First-principles data

[r2SCAN+rVV10] In3Ta3O6(BO3)2 (P-62m): mean atomic volume = 13.3 Å³ per atom
[DFT (r2SCAN)] Ti2Nd2O5Se2 (I4/mmm): mean atomic volume = 16.6 Å³ per atom
[DFT (r2SCAN)] Ni3Mn12CrSi26 (P1): mean atomic volume = 12.0 Å³ per atom
[DFT (r2SCAN)] ZnNaSb (P4/nmm): mean atomic volume = 24.2 Å³ per atom; vs measured: volume 24.61 Å³/atom (diffraction)
[DFT (r2SCAN)] L12 Ni3Ge (Pm-3m): mean atomic volume = 11.0 Å³ per atom
[DFT (r2SCAN)] Sc2O2S (P-3m1): mean atomic volume = 13.5 Å³ per atom; vs measured: Sc2O2S (P63/mmc): volume 13.43 Å³/atom (diffraction)
[DFT (r2SCAN)] BaAlGe (P63/mmc): mean atomic volume = 28.4 Å³ per atom
[DFT (r2SCAN)] Bi2Sn2Sr (R-3m): mean atomic volume = 34.5 Å³ per atom
[DFT (r2SCAN)] AuZr2 (I4/mmm): mean atomic volume = 21.1 Å³ per atom; vs measured: volume 20.52 Å³/atom (diffraction)
[DFT (r2SCAN)] AlLiRb2F6 (P4/mmm): mean atomic volume = 13.3 Å³ per atom
[DFT (r2SCAN)] MgSeO4 (Cmmm): mean atomic volume = 10.0 Å³ per atom
[r2SCAN+rVV10] La2Ir2Si2I (I4/mmm): mean atomic volume = 23.9 Å³ per atom
[DFT (r2SCAN)] AlVO4 (P-1): mean atomic volume = 11.8 Å³ per atom
[r2SCAN+U] FeCoLa2O6 (C2/m): mean atomic volume = 11.8 Å³ per atom
[hybrid DFT (HSE06)] Ag2Na2K2Se3 (I4mm): mean atomic volume = 26.3 Å³ per atom
[DFT (r2SCAN)] MgCdZnP2 (P3m1): mean atomic volume = 19.9 Å³ per atom